Pb4AsTe2Br in #2, C2/m site ordering
functional: LDA
theoretical band gap: 0.00 eV

wurtzite CdSe
functional: WC
hole effective mass (harmonic mean over directions): 0.160 m0
lab value: hole mass = 0.6 m_e

GaIn4P4As in #8, +1% biaxial strain parallel to (001)
functional: GGA-PBEsol
d_max from As to its first coordination shell: 2.629 Å
strain perpendicular to the (001) plane: -1.003 %

Ga2PAs in #156, at 3 gigapascals
functional: GGA-PBE
theoretical minimum direct band gap: 0.879 eV
lab value: GaP0.5As0.5 (alloy, F-43m): smallest direct gap = 2.04 eV (polycrystal, 1e+17 carriers per cm³, 300 K, electroreflectance)

In2NI in #160
functional: PET-OMAD-S+D3(BJ) (machine-learned potential)
E_form: 0.02 eV per atom

β-PbO2 in #136
functional: r²SCAN
remark: without LO-TO splitting
highest optical phonon frequency at Γ: 638 1/cm
lab value: highest zone-centre phonon = 653 cm⁻¹ (Raman)

YScN2 in P4/mmm, -4.5% uniaxial strain along [100], other dimensions held
functional: GGA-PBE
lowest Γ-point phonon frequency excluding acoustic modes (imaginary reported as negative): -180.5 1/cm

rock-salt MgSe
functional: GGA-PBE
cell volume per atom: 20.8 Å^3/atom

Al2SbAs in #115
functional: LDA
elastic tensor component C13: 48.31 GPa
elastic tensor component C33: 95.60 GPa
elastic tensor component C44: 45.10 GPa
isotropic Poisson ratio (VRH): 0.269
calculated Vickers hardness (empirical relation): 5.299 GPa
polycrystalline longitudinal elastic wave velocity vl: 5.229 km s⁻¹

CuAl2 in #164
functional: revPBE
lowest Γ-point phonon frequency excluding acoustic modes (imaginary reported as negative): 151.6 1/cm

Zr3Pb2BaO9 in #38, ε = +3% along [100], all other strain components zero
functional: GGA-PBEsol
mean nearest-neighbor separation: 2.155 Å
distance from lead to the closest atom in its first coordination shell: 2.344 Å
d_max from Pb to its first coordination shell: 2.344 Å

ferroelectric orthorhombic HfO2
functional: LDA
hole effective mass (harmonic mean over directions): 1.954 m0

MnCdO2 in #12
functional: PBE+U
maximum local spin moment: 4.519 μB

cubic double perovskite InCs2SbBr6
functional: r²SCAN
cell volume per atom: 39.8 Å^3/atom

NbSc2PbO6 in #155
functional: GGA-PBEsol
mass density: 6.374 g/cm3
mean nearest-neighbor separation: 2.008 Å
lattice constant a: 5.653 Å
length of lattice vector c: 13.73 Å
mean distance between the lead site and the 3 closest atoms: 2.388 Å

W3MoS6Se2 in #8, under uniaxial strain of +0.8% in the [001] direction
functional: PBE+D3(BJ)
cell volume per atom: 18.1 Å^3/atom